First-principles data

We ran HSE06 on Zn4Rh8CdMgGe2 [I4/mmm, no. 139] and found that its density of electronic states g(E) within roughly 0.4 eV on either side of the Fermi level is 0.255 states/eV per atom and its mixing energy relative to MgRh4Zn2Ge and CdRh4Zn2Ge in the P4/mmm structure is 2.163 meV per atom. We ran r²SCAN on Co2B [I4/mcm, no. 140] and found that its density of electronic states g(E) within roughly 0.4 eV on either side of the Fermi level is 0.666 states/eV per atom, its spin polarization ratio near the Fermi energy is -58.31 % and its maximum site-projected spin moment is 1.388 μB. When Co2B (I4/mcm) is measured, the ordered moment is 0.764 μB (for Co, saturation magnetization). We ran HSE06 on a neutral Zn vacancy (next to 4 Se) in Cd2Zn2SSe3 [Amm2] (32-atom cell) (remark: doubtful) and found that its net spin magnetisation per cell is 2 μB. We ran r²SCAN+rVV10 on a sheet of CrMnSe4 [P2/m] (1 layer) and found that its net magnetic moment μ is 0.89 μ_B/atom.